First-principles data

Within DFT-r2SCAN, MgGdPtGe2 [I-4m2] is found to have a magnetic moment of 1.41 μB/atom.
Within DFT (LDA), TaIrCo4 [F-43m] is found to have a magnetic moment of 0.81 μB/atom.
VPd2Zn [No. 69] was studied in DFT (LDA), where its magnetic moment equals 0.00 μB/atom.
CaMn2As2 [No. 164] was studied in r²SCAN+SOC (remark: not the ground state), where its magnetic moment equals 1.96 μB/atom.
Within DFT-HSE06, VRhSb [No. 216] (under 5 GPa pressure) is found to have a magnetic moment of 0.38 μB/atom.
CrGa2Se4 [No. 164] (at the lattice parameters of CrGa2S4) was studied in r²SCAN+rVV10, where its magnetic moment equals 0.53 μB/atom.
Fe6ZnSi [No. 123] was studied in DFT-PBEsol (remark: doubtful: it relaxed to a cell whose proportions differ from the given one's by over 8%), where its magnetic moment equals 1.43 μB/atom.
TaCrSiC3 [P3m1] (on the lattice of TaMoSiC3) was studied in LAK, where its magnetic moment equals 0.46 μB/atom.
Within DFT-r2SCAN, Ba2Co3IrAs4 [No. 21] is found to have a magnetic moment of 0.20 μB/atom.
KLu2FeO6 [No. 148] was studied in TPSSh, where its magnetic moment equals 0.30 μB/atom.
Within LDA+U, SrEuIr4Ge4 [No. 65] is found to have a magnetic moment of 0.70 μB/atom.
Cu2TiSnO6 [No. 25] was studied in HSEsol (remark: not the ground state), where its magnetic moment equals 0.20 μB/atom.
D022-Mn3Ga [I4/mmm] (+1% uniaxial strain along [001]) was studied in DFT-PBEsol, where its magnetic moment equals 0.41 μB/atom. Experimentally, unstrained Mn3Ga (D022, I4/mmm) has a saturation moment per atom of 0.26 μB.
Within PBEsol+U, TaVIr2O8 [No. 71] is found to have a magnetic moment of 0.08 μB/atom.
Within optB86b-vdW, L12-ordered CoPt3 is found to have a magnetic moment of 0.71 μB/atom. Experimentally, CoPt3 (Pm-3m) has a saturation moment per atom of 0.61 μB.
Within DFT-HSE06, NaNiO2 [No. 14] (strained +4.5% in shear between [100] and [010]) is found to have a magnetic moment of 0.25 μB/atom.